[G0W0 with spin-orbit coupling] tetragonal Tl2I3Br (space group P4/mmm): calculated bandgap energy = 2.4 eV
[GW (G₀W₀@r2SCAN)] NOF3 (space group P63mc), start: r²SCAN: calculated bandgap energy = 11.0 eV
[GW (G₀W₀@r2SCAN)] hexagonal KSnSb (space group P63mc), start: r²SCAN: calculated bandgap energy = 1.0 eV; vs lab value: band gap 0.54 eV (powder, diffuse reflectance)
[hybrid DFT (HSE06)] orthorhombic Pb2SnGeTe4 (space group Cmmm): calculated bandgap energy = 0.6 eV
[hybrid DFT (HSE06)] monoclinic Na2Ti3O7 (space group P21/m): calculated bandgap energy = 4.8 eV; vs lab value: optical gap 3.7 eV (pristine, undoped, UV-vis diffuse reflectance)
[hybrid DFT (HSE06)] cubic NaSbTe2 (space group Fd-3m): calculated bandgap energy = 1.3 eV; vs lab value: NaSbTe2 (alloy, Fm-3m): band gap 0.47 eV
[DFT (r2SCAN)] rhombohedral CsTaO3 (space group R-3): calculated bandgap energy = 4.7 eV
[hybrid DFT (HSE06)] rhombohedral NaNbMoO6 (space group R3): calculated bandgap energy = 3.6 eV
[DD-RSH-CAM with spin-orbit coupling] Ca2SnS4 (space group Ama2): calculated bandgap energy = 4.2 eV; vs lab value: Ca2SnS4 (orthorhombic): band gap 2.32 eV
[DFT (r2SCAN)] ThBeB (space group P63/mmc): calculated bandgap energy = 0.0 eV
[DD-r2SCANH with spin-orbit coupling] rhombohedral Cs2BrCl5 (space group R-3m): calculated bandgap energy = 5.0 eV
[hybrid DFT (HSE06)] orthorhombic CaHfO3: calculated bandgap energy = 6.2 eV